DFT results

Formula	Symmetry	Case	Method	Remark	Result	expt.
RuNb3Hf2N6	Amm2, orthorhombic	-	SevenNet-0 (machine-learned potential)	-	volume 11.1 Å³/atom	-
GeSi3C3Sn	P3m1, trigonal	-1% uniaxial strain along [0001]	GFN1-xTB (tight binding)	-	density of states within about 0.4 eV of the Fermi level 0.088 states/eV per atom; energy relative to the unstrained cell 1.168 meV/atom; uniaxial stress, positive in tension -2.614 GPa	-
CsKZn2Sb2	P-3m1	-	DFT (PBEsol)	-	elastic constant C13 7.83 GPa; elastic constant C33 33.60 GPa; elastic constant C44 12.10 GPa; Poisson's ratio (Hill average) 0.220; longitudinal speed of sound in a polycrystal 3.371 km/s; transverse speed of sound in a polycrystal 2.019 km/s	-
AuSr2Sb	Fm-3m, cubic	-	r2SCAN+D3(BJ)	-	volume 30.0 Å³/atom	-
In2Ba3O6	I4/mmm, tetragonal	-	DFT (PBEsol)	-	theoretical smallest direct gap 1.468 eV	-
YScS	P4/nmm	-	PET-MAD-S 1.6 (machine-learned potential)	-	elastic constant C44 50.29 GPa; Poisson's ratio (Hill average) 0.237; longitudinal speed of sound in a polycrystal 4.652 km/s; transverse speed of sound in a polycrystal 2.732 km/s; elastic Debye temperature 328.0 K	-
Fe6C3N2	R-3m, rhombohedral	-	hybrid DFT (HSE06)	doubtful: a missing or small moment may come from starting with too little spin, or none	volume 8.8 Å³/atom	-
W5Ge3	I4/mcm, tetragonal	+3% shear strain between [100] and [001]	DFT (r2SCAN)	-	density of states within about 0.4 eV of the Fermi level 0.577 states/eV per atom; energy relative to the unstrained cell 3.361 meV/atom; shear stress 2.383 GPa	-
Mg2Pb2S2TeSe	Pm	-	DFT (PBEsol)	doubtful: two programs disagree under PBEsol	extinction coefficient at 589 nm 0.881	-
Cs2N3I	P4/mbm	-	hybrid DFT (HSE06)	-	theoretical band gap 5.34 eV	-
La6FeBi2	P-62m	-	hybrid DFT (HSE06)	-	theoretical band gap 0.00 eV	-
AuInGa4Se8	P-42m	-	hybrid DFT (HSE06)	doubtful: it includes the strain energy of another functional's geometry	energy of formation -0.60 eV/atom	-
AuEuTeF	P4/nmm, tetragonal	-	DFT (PBEsol)	-	energy of formation -1.79 eV/atom	-
Al3NiPt2Hf3	P-62m, hexagonal	-	PBEsol+DMFT	-	largest lasting moment of a d shell in the paramagnet 0.012 μB; largest instantaneous moment of a d shell 0.983 μB; mass enhancement of the quasiparticles 1.020	-
MgCd2Hg2S5	C2/m	-	DFT (LDA)	-	density of states within about 0.2 eV of the Fermi level 0.230 states/eV per atom	-
rocksalt KBr	Fm-3m, cubic	-1.5% uniaxial strain along [111]	evGW0@r2SCAN	-	theoretical smallest direct gap 7.718 eV	unstrained KBr (Fm-3m): band gap 7.4 eV